At the HSE06 level, tetragonal SrC2 shows a computed energy band gap of 3.0 eV.
At the r2SCAN level, Ir3Rh (P4/mmm) shows a computed energy band gap of 0.0 eV.
According to SOGGA11-X, Ba3Mg2As4 (C2/m) has a computed energy band gap of 1.7 eV.
At the HSE12s+SOC level, BaAu5Zn (I-4m2) shows a computed energy band gap of 0.0 eV.
According to PBEsol, CaAg2S2 (P-3m1) has a computed energy band gap of 0.8 eV.
At the HISS+SOC level, Cd4Hg3S6Se (R3m) (under 1 GPa) shows a computed energy band gap of 0.9 eV.
Measurements on Nb3Au (Pm-3n) find a band gap of 0 eV (a metal, no gap). At the WC level, Nb3Au (Pm-3n) shows a computed energy band gap of 0.0 eV.
At the HSE06 level, Sn5C2Si3 (R3m) shows a computed energy band gap of 0.0 eV.